Calculated properties

We ran r2SCAN+U+rVV10 on Cu₃TaO₄ in C2/c (ISPIN = 1) and found that its average volume per atom is 12.0 A^3/atom. When K₂CaTiO₄ in Pbcm is calculated with HSE, the calculated E_gap is 4.97 eV. When ThGeO₄ in P2₁/c is calculated with HSE, the average volume per atom is 13.2 A^3/atom. Measurements on ThGeO4 (I41/amd) find a volume of 14.24 Å³/atom (diffraction). When wurtzite MgTe is calculated with a fit to the RPA's screening (on r2SCAN's bands), the screening wave vector is 1.09 Å⁻¹. When InTe₃ in P3̄m1 is calculated with r2SCAN+rVV10, the calculated E_gap is 0.00 eV. We ran r²SCAN on CaTmAu2 in Fm-3m (remark: 4f moments left out) and found that its net spin moment is 0.00 μB/atom. When ZnHfN2 in P3m1 is calculated with HSEsol, the average volume per atom is 11.8 A^3/atom. We ran r²SCAN on a Ba₃Zn₂(BO₃)₃F(100) slab in Pnma and found that its ionization potential is 4.98 eV. We ran r²SCAN on Sc₆WO₁₂ in R3̄ and found that its average volume per atom is 11.3 A^3/atom. When it is measured, the volume is 11.64 Å³/atom (diffraction). When Sb₄Te in P3̄m1 is calculated with r2SCAN+D4, the average volume per atom is 32.3 A^3/atom. When a Cs₂Cu₂MgI₆(101) slab in P2₁/m is calculated with r2SCAN+rVV10, the ionization potential is 4.37 eV. We ran r²SCAN on a ZrZn₃(213̄0) slab in P6₃/mmc and found that its surface energy σ is 1.50 J m⁻².